According to HSE06, Mg3Al2SiO8 (Cm) (-0.5% biaxial strain in the (010) plane) has a computed band gap of 5.38 eV. At the r2SCAN-L level, SnGe5Se3TeS2 (#8) (remark: doubtful: it includes the strain energy of another functional's geometry) shows an energy of formation of -0.17 eV/atom. According to LDA, Cs2KRbSe6 (#8) (on the lattice of Cs2KRbTe6) has a computed band gap of 0.73 eV. At the HSE06 level, NbWMn4 (P-3m1) shows a volume of 12.3 Å³/atom. At the HSE06 level, MnFePd3Ni3 (#12) (remark: doubtful: the cell isn't fully relaxed) shows a net moment of 1.38 μB/atom. At the BEEF-vdW level, scrutinyite (PbO2) (-0.8% uniaxial strain along [100]) shows a volume of 14.6 Å³/atom. As measured, unstrained PbO2 (Pbcn) has a volume of 13.49 Å³/atom (diffraction). At the HSE06 level, Tl5Br4I (C2/m) shows a computed smallest direct gap of 2.848 eV. At the PBEsol level, MnRu2Al3 (#123) shows an elastic constant C13 of 148.0 GPa, an elastic constant C33 of 267.2 GPa, an elastic constant C44 of 122.5 GPa, a largest spin moment on one atom of 2.440 μB, a magnetocrystalline anisotropy (positive for an easy axis) of -0.064 meV/atom and a magnetocrystalline anisotropy per volume (positive for an easy axis) of -0.784 MJ/m³. According to OFR2, Nb2Fe7 (#69) has a net moment of 1.37 μB/atom. At the MACE-MPA-0+D3(BJ) (machine-learned potential) level, Ac2Sc4O8IBr (#139) (remark: without LO-TO splitting) shows a top optical phonon of 649 cm-1. At the r2SCAN+D3(BJ) level, C10H12N2 (#9) shows a computed smallest direct gap of 3.025 eV. At the mBEEF level, CoPtAl2 (#4) shows a density of states within about 0.2 eV of the Fermi level of 0.222 states/eV per atom, a spin polarisation near the Fermi level of -12.13 % and a largest spin moment on one atom of 1.196 μB. At the HSE06 level, KAgHgS2 (#12) (+3% biaxial strain in the (010) plane, other dimensions held) shows a mean distance to the nearest neighbour of 2.636 Å, a shortest distance from Hg to its first shell of neighbours of 2.438 Å and a longest distance from Hg to its first shell of neighbours of 2.560 Å. At the LDA level, CS2 (#136) (at 2 GPa) shows a computed band gap of 1.73 eV. According to r²SCAN, Ba4Au2BiP (#47) (+2.25% shear strain between [001] and [010]) has an energy relative to the unstrained cell of 0.854 meV/atom and a shear stress of 0.374 GPa. At the SevenNet-l3i5 (machine-learned potential) level, PbZn2O3 (Immm) shows a volume of 13.2 Å³/atom. According to SevenNet-l3i5+D3(BJ) (machine-learned potential), AuSb3O6 (#10) has a lowest optical phonon at the zone centre (negative if imaginary) of -92.33 cm⁻¹. According to HSE03, SrCa3MgIn3 (R-3m) (R-3m order with 50% unlike pairs) (remark: doubtful: it includes the strain energy of another functional's geometry) has an energy relative to the R3m order with 50% unlike pairs of 5.095 meV/atom. According to PBEsol, MnAl6 (Cmcm) (-0.75% uniaxial strain along [001]) has a density of states within about 0.4 eV of the Fermi level of 0.344 states/eV per atom, an energy relative to the unstrained cell of 0.376 meV/atom and a uniaxial stress, positive in tension of -1.126 GPa. At the MACE-MPA-0 (machine-learned potential) level, SrCd4Mg (#123) shows a volume of 26.0 Å³/atom. At the PBEsol level, PbZnSe2 (#123) (on the lattice of PbCdSe2) shows a density of states within about 0.2 eV of the Fermi level of 0.235 states/eV per atom and a mean Fermi velocity of 6.536 10⁵ m/s. According to BEEF-vdW, SrCaPd2CuGe3 (#1) has a computed band gap of 0.00 eV. At the PBEsol level, PrAgAl3 (#107) (-0.75% biaxial strain in the (100) plane) shows a lattice constant c of 10.98 Å, a density of 5.514 g/cm³, a mean distance to the nearest neighbour of 2.643 Å, a shortest distance from Pr to its first shell of neighbours of 3.166 Å, a longest distance from Pr to its first shell of neighbours of 3.611 Å and a strain normal to the (100) plane of 0.636 %. At the r2SCAN+SOC level, ZrTi3S8 (R-3m) shows a computed band gap of 0.28 eV. According to WC, NbPdSi (#62) has a density of states within about 0.4 eV of the Fermi level of 0.573 states/eV per atom. At the r²SCAN level, BAl2Sb2As (#156) shows a volume of 24.2 Å³/atom. At the PET-OMAD-S (machine-learned potential) level, PbCd3S3Se (R3m) (at 6 GPa) shows a volume of 25.1 Å³/atom. According to PBEsol, LaPtPd2Ga2 (Cmmm) (-1.2% biaxial strain in the (010) plane) has a density of states within about 0.2 eV of the Fermi level of 0.454 states/eV per atom, an energy relative to the unstrained cell of 4.429 meV/atom and a mean in-plane stress, positive in tension of -3.315 GPa. According to r²SCAN, Ba5As3 (#193) (+4.5% biaxial strain in the (0001) plane, other dimensions held) has a computed band gap of 0.00 eV. According to HISS, SrMnZnAs (#129) has a density of states within about 0.2 eV of the Fermi level of 0.354 states/eV per atom, a spin polarisation near the Fermi level of -36.10 % and a largest spin moment on one atom of 4.495 μB. According to r2SCAN+rVV10, PtSnSe3 (#2) (P-1 order) (remark: doubtful: two programs disagree under rev-vdW-DF2) has an energy relative to the C2/m order of -34.82 meV/atom. At the PET-OMat-S (machine-learned potential) level, Zn2Si2P3As (#5) shows an energy of formation of -0.29 eV/atom.